First-principles data

| crystal | space group | system | theory | result | lab value |
|---|---|---|---|---|---|
| monoclinic HfGeSiO6 | P2, No. 3 | - | HSE | computed band-gap energy 6.3 eV | - |
| Li5CrNi4O10 | R-3m | - | PBE+U | cell length a 2.916 Å; unit-cell parameter c 71.87 Å | - |
| tetragonal Pb2SnTiO6 | P4/mmm, No. 123 | - | GGA-PBE | computed minimum direct band gap 2.225 eV | - |
| CuGaBTe4 | I-4 | - | PBEsol+D3 | computed band-gap energy 0.0 eV | - |
| tetragonal dimolybdenum nitride | - | (110)-plane biaxial strain: +1% | PET-OMat-S (machine-learned potential) | atomic volume 12 Å^3/atom | unstrained Mo2N (I41/amd): volume = 11.76 Å³/atom (diffraction) |
| Mg3ZnCd2S3Se3 | Cm | -3% uniaxial strain along [010] | r²SCAN | atomic volume 24 Å^3/atom | - |
| arsenic telluride | - | isolated sheet, in-plane strain: +0.8%, biaxial | CHGNet 0.3.0 (machine-learned potential) | strain energy Es 0.125 meV atom⁻¹; mean in-plane 2D stress (positive = tensile) 0.066 N/m | - |
| rutile vanadium dioxide | - | - | GGA-PBEsol | atomic volume 10 Å^3/atom | volume = 9.77 Å³/atom (diffraction) |
| MnCoNi6 | P4/mmm | - | GGA-PBE | bulk modulus B 188 GPa | - |
| hexagonal CsTaS3 | P6_3mc, No. 186 | +2% (0001) biaxial strain, out-of-plane dimension fixed | r²SCAN | ⟨dNN⟩ 2.609 Å; distance from cesium to the closest atom in its first coordination shell 3.789 Å; longest Cs–neighbour distance in the first coordination sphere 3.864 Å | - |
| rhombohedral Ba2CuO2Cl | R-3m, No. 166 | (0001)-plane biaxial strain: +2% | GGA-PBE | computed band-gap energy 2.3 eV | - |
| PdNi7Ge4Si4 | Pm | +1.6% uniaxial strain along [001], other dimensions held | PET-MAD-S 1.6 (machine-learned potential) | strain energy Es 2.032 meV atom⁻¹; uniaxial stress (+ tensile, − compressive) 3.018 GPa | - |